When a 2D sheet of SSeW (both in-plane lattice constants changed by -1%) is calculated with PBE+SOC, the energy relative to the unstrained cell is 3.186 meV/atom and the mean in-plane stress, positive in tension is -1.654 N/m. We ran WC on Co3Mn3Sn2 in P-4m2 ((001) plane strained biaxially by -1.6%) and found that its magnetic moment is 1.44 μB/atom. When WVS2Se2 in P3m1 (-2% biaxial strain in the (0001) plane) is calculated with PBE+D3(BJ), the density of states within about 0.2 eV of the Fermi level is 0.257 states/eV per atom, the spin polarisation near the Fermi level is -26.61 %, the largest spin moment on one atom is 0.692 μB, the energy relative to the unstrained cell is 11.20 meV/atom and the mean in-plane stress, positive in tension is -4.954 GPa. When Nb2Se5 in I4/mmm (pressurized to 2 GPa) is calculated with GFN1-xTB (tight binding) (remark: doubtful: it relaxed to a cell whose proportions differ from the given one's by over 8%), the volume is 35.9 Å³/atom. We ran RPBE on ordered Mo0.25W0.75 in Fm-3m (with the lattice vectors of TaW3) (remark: doubtful: the k-mesh, or the interpolation on it, may be too coarse) and found that its density of states at the Fermi level is 0.550 states/eV per atom and its mean Fermi velocity is 4.577 10⁵ m/s. When ScAl3N4 in Pm-3m (at 4 GPa) is calculated with r²SCAN, the volume is 9.0 Å³/atom. When ordered Hf0.5Ti0.5C in Pmmn ((010) plane strained biaxially by +1.5%) is calculated with PBE, the density of states within about 0.2 eV of the Fermi level is 0.146 states/eV per atom, the energy relative to the unstrained cell is 7.955 meV/atom and the mean in-plane stress, positive in tension is 7.681 GPa. When Bi2O2Te in R3m is calculated with LDA, the calculated smallest direct gap is 0.406 eV. When CoPd in P4/mmm (spins alternating (001) planes) is calculated with PBE, the calculated band gap is 0.00 eV. Measurements on Pd0.5Co0.5 (alloy) find a band gap of 0 eV (metallic, no gap). When Pb5Se3Te2 in C2/m (-0.8% biaxial strain in the (0001) plane) is calculated with r²SCAN, the volume is 31.3 Å³/atom. When ordered Sn0.25Ge0.25Si0.5O2 in Pm ((001) plane strained biaxially by +0.75%) is calculated with r2SCAN+D3(BJ)-ATM, the volume is 9.2 Å³/atom. We ran PET-OMat-S (machine-learned potential) on B2 AuMn and found that its bulk modulus is 104 GPa. We ran PET-MAD-S 1.6 (machine-learned potential) on LiO3Os in R-3c (+3% (10-10) biaxial strain, out-of-plane dimension fixed) and found that its energy relative to the unstrained cell is 19.34 meV/atom and its mean in-plane stress, positive in tension is 10.06 GPa. We ran LDA on In3PAs2 in P3m1 and found that its formation energy is -0.20 eV/atom. When BaO6PbZr2 in Amm2 (pressurized to 9 GPa) is calculated with PBE, the electron effective mass is 0.60 m_e. We ran PBEsol on a sheet of SnGeTe2 (+1% biaxial strain in its plane) (remark: without LO-TO splitting) and found that its highest zone-center phonon is 186 cm-1. We ran PBEsol on ordered Pd2Ge0.75Si0.25 in Pmm2 and found that its formation energy is -0.47 eV/atom. We ran r²SCAN on C7Nb3Ta2V2 in R3m (-1% uniaxial strain parallel to [0001]) and found that its mean transverse strain is 0.278 %. When Ge4O16Si2SnZr in Cm (-0.8% uniaxial strain parallel to [001]) is calculated with r²SCAN, the volume is 9.7 Å³/atom. When orthorhombic Ag2O4S is calculated with r²SCAN (remark: doubtful), the hole mass (harmonic mean over directions) is 1.320 m_e. We ran MACE-MPA-0 (machine-learned potential) on CoF4Mn in Cmmm (+1.6% uniaxial strain parallel to [100]) and found that its energy relative to the unstrained cell is 1.192 meV/atom and its uniaxial stress, positive in tension is 1.789 GPa. We ran PBE+D3 on CdCl2 in R-3m ((0001) plane strained biaxially by +2%) and found that its volume is 25.9 Å³/atom. When unstrained CdCl2 (R-3m) is measured, the volume is 24.94 Å³/atom (diffraction). We ran PBE on GeSc2Se2Te2 in I-4m2 and found that its volume is 26.4 Å³/atom. We ran PBE on N6TiV2W3 in Imm2 (+1.5% uniaxial strain parallel to [001]) and found that its volume is 9.8 Å³/atom.